First-principles data

Compound & Space group & Case & Method & Remark & Result & expt. \\
\hline
InNiRhSc & No. 216 & - & HISS & - & lowest zone-center optical phonon frequency (negative if imaginary) 132.4 cm⁻¹ & - \\
ordered BeSe$_{0.25}$Te$_{0.75}$ & No. 115 & - & DFT (r2SCAN) & - & lowest zone-center optical phonon frequency (negative if imaginary) 79.70 cm⁻¹; mean phonon thermal conductivity κ$_{ph}$ at a temperature of 300 K 40.48 W/(m K); lattice thermal conductivity perpendicular to the c axis at room temperature 44.93 W/(m K); lattice thermal conductivity in the c direction at room temperature 31.57 W/(m K); average lattice thermal conductivity of the isotopically pure crystal at room temperature 56.61 W/(m K) & - \\
Pb$_2$ZrS$_5$Se & No. 156 & - & HSE06+D3(BJ) & - & lowest zone-center optical phonon frequency (negative if imaginary) 22.02 cm⁻¹ & - \\
RhPt2Mg3 & P4/mmm & - & DFT (r2SCAN) & - & lowest zone-center optical phonon frequency (negative if imaginary) 86.01 cm⁻¹ & - \\
MoSnY$_2$O$_8$ & No. 82 & - & hybrid DFT (HSE06) & - & lowest zone-center optical phonon frequency (negative if imaginary) 111.4 cm⁻¹ & - \\
A-type Y$_2$O$_3$ & No. 164 & +2.25% uniaxial deformation along [1$\bar{1}$00] & DFT (r2SCAN) & - & lowest zone-center optical phonon frequency (negative if imaginary) 140.1 cm⁻¹; mean phonon thermal conductivity κ$_{ph}$ at a temperature of 300 K 5.573 W/(m K); lattice thermal conductivity in the c direction at room temperature 5.562 W/(m K); average lattice thermal conductivity of the isotopically pure crystal at room temperature 5.575 W/(m K) & unstrained Y2O3 (Ia-3): thermal conductivity = 12.72 W/(m K) (300 K), thermal conductivity = 13.4 W/(m K) (single crystal, 298 K) \\
CuAu$_7$ & No. 69 & - & DFT (r2SCAN) & - & lowest zone-center optical phonon frequency (negative if imaginary) 34.40 cm⁻¹ & - \\
Sr$_4$N$_2$HI & No. 166 & - & DFT-PBEsol & - & lowest zone-center optical phonon frequency (negative if imaginary) 41.87 cm⁻¹; average electronic part of the relative permittivity 5.788; static refractive index n(0) averaged over directions 2.406; birefringence n$_∥$ − n$_⊥$ relative to the optic axis -0.016 & - \\
BeTe & No. 136 & - & DFT (r2SCAN) & - & lowest zone-center optical phonon frequency (negative if imaginary) 24.42 cm⁻¹ & - \\
W$_2$C & No. 166 & - & hybrid DFT (HSE06) & - & lowest zone-center optical phonon frequency (negative if imaginary) 119.7 cm⁻¹ & - \\
ordered In$_{0.5}$Al$_{0.5}$Sb$_{0.25}$As$_{0.75}$ & No. 115 & +0.75% uniaxial deformation along [001] & DFT-PBEsol & - & lowest zone-center optical phonon frequency (negative if imaginary) 34.55 cm⁻¹ & - \\
InYS$_2$ & No. 166 & - & SOGGA & - & lowest zone-center optical phonon frequency (negative if imaginary) 51.41 cm⁻¹ & - \\
InAuSe$_2$ & No. 166 & - & DFT-PBEsol & - & lowest zone-center optical phonon frequency (negative if imaginary) 49.94 cm⁻¹ & - \\
MgRuPdIn & F-43m & -0.8% biaxial strain in the (111) plane & PET-OMAD-S (machine-learned potential) & - & lowest zone-center optical phonon frequency (negative if imaginary) 153.2 cm⁻¹ & - \\
Na$_2$Mg$_2$SbBi & No. 99 & - & PET-OMat-S (machine-learned potential) & - & lowest zone-center optical phonon frequency (negative if imaginary) 57.69 cm⁻¹; mean phonon thermal conductivity κ$_{ph}$ at a temperature of 300 K 1.225 W/(m K); lattice thermal conductivity perpendicular to the c axis at room temperature 1.456 W/(m K); lattice thermal conductivity in the c direction at room temperature 0.764 W/(m K); average lattice thermal conductivity of the isotopically pure crystal at room temperature 1.249 W/(m K) & - \\
Mn$_2$CaNAs & No. 63 & - & SevenNet-l3i5 (machine-learned potential) & - & lowest zone-center optical phonon frequency (negative if imaginary) 73.51 cm⁻¹ & - \\
NbLaCa$_2$O$_6$ & No. 12 & - & DFT (r2SCAN) & - & lowest zone-center optical phonon frequency (negative if imaginary) -56.22 cm⁻¹; average electronic part of the relative permittivity 4.324; static refractive index n(0) averaged over directions 2.079 & - \\
γ′-Co$_3$Ti & - & -0.75% equibiaxial strain in (001) & DFT-PBEsol & doubtful: the cells may be in different spin or electronic states, so their differences needn't come from the stated change & lowest zone-center optical phonon frequency (negative if imaginary) 205.8 cm⁻¹ & - \\
BN & No. 42 & [001], [100] shear strain component = +2.25% & GFN1-xTB (tight binding) & - & lowest zone-center optical phonon frequency (negative if imaginary) 635.6 cm⁻¹ & - \\
Ga2AlB2P5 & Cm & on the lattice of Ga2AlB2As5 & DFT (r2SCAN) & - & lowest zone-center optical phonon frequency (negative if imaginary) 105.2 cm⁻¹ & - \\
Ag$_2$CaGeS$_4$ & No. 23 & +0.75% uniaxial deformation along [100] & DFT-PBEsol & - & lowest zone-center optical phonon frequency (negative if imaginary) 48.83 cm⁻¹ & - \\
Ba2 Cu2 S1 Se1 Te1 & Cm, no. 8 & - & hybrid DFT (HSE06) & - & lowest zone-center optical phonon frequency (negative if imaginary) 53.90 cm⁻¹ & - \\
Ni2GaGe & P63/mmc & - & MACE-MPA-0 (machine-learned potential) & - & lowest zone-center optical phonon frequency (negative if imaginary) 28.16 cm⁻¹ & - \\
Sn$_3$TeSe$_5$ & No. 146 & -0.75% equibiaxial strain in (0001) & DFT (LDA) & - & lowest zone-center optical phonon frequency (negative if imaginary) 54.88 cm⁻¹ & - \\
ScGd$_3$O & No. 221 & +1.2% equibiaxial strain in (001) & DFT-PBEsol & not the ground state & lowest zone-center optical phonon frequency (negative if imaginary) 97.63 cm⁻¹ & - \\
Sc$_2$S$_3$ & No. 167 & +1.6% (11$\bar{2}$0) biaxial strain, out-of-plane dimension fixed & DFT (r2SCAN) & - & lowest zone-center optical phonon frequency (negative if imaginary) 123.4 cm⁻¹; average electronic part of the relative permittivity 7.328; static refractive index n(0) averaged over directions 2.707 & - \\
ordered Y$_2$Hf$_{0.5}$Zr$_{0.5}$N$_3$ & No. 12 & - & DFT (r2SCAN) & - & lowest zone-center optical phonon frequency (negative if imaginary) 122.1 cm⁻¹ & - \\
SnPb$_2$CaTe$_4$ & No. 10 & +2.4% uniaxial deformation along [001] & DFT-PBEsol & - & lowest zone-center optical phonon frequency (negative if imaginary) 20.66 cm⁻¹ & - \\
CdMg$_2$O$_3$ & No. 164 & +1.6% equibiaxial strain in (10$\bar{1}$0) & DFT-PBEsol & - & lowest zone-center optical phonon frequency (negative if imaginary) 117.9 cm⁻¹; mean phonon thermal conductivity κ$_{ph}$ at a temperature of 300 K 7.609 W/(m K); lattice thermal conductivity perpendicular to the c axis at room temperature 8.626 W/(m K); average lattice thermal conductivity of the isotopically pure crystal at room temperature 7.788 W/(m K) & - \\
Zn3BeN2O & P4/mmm & - & SevenNet-0 (machine-learned potential) & - & lowest zone-center optical phonon frequency (negative if imaginary) 87.19 cm⁻¹ & - \\
Zn$_3$CdGeO$_6$ & No. 160 & fixed CdZn$_3$SnO$_6$ cell & DFT (r2SCAN) & - & lowest zone-center optical phonon frequency (negative if imaginary) 45.16 cm⁻¹ & - \\
ZnNb$_2$ & No. 129 & - & DFT (r2SCAN) & - & lowest zone-center optical phonon frequency (negative if imaginary) 58.44 cm⁻¹ & - \\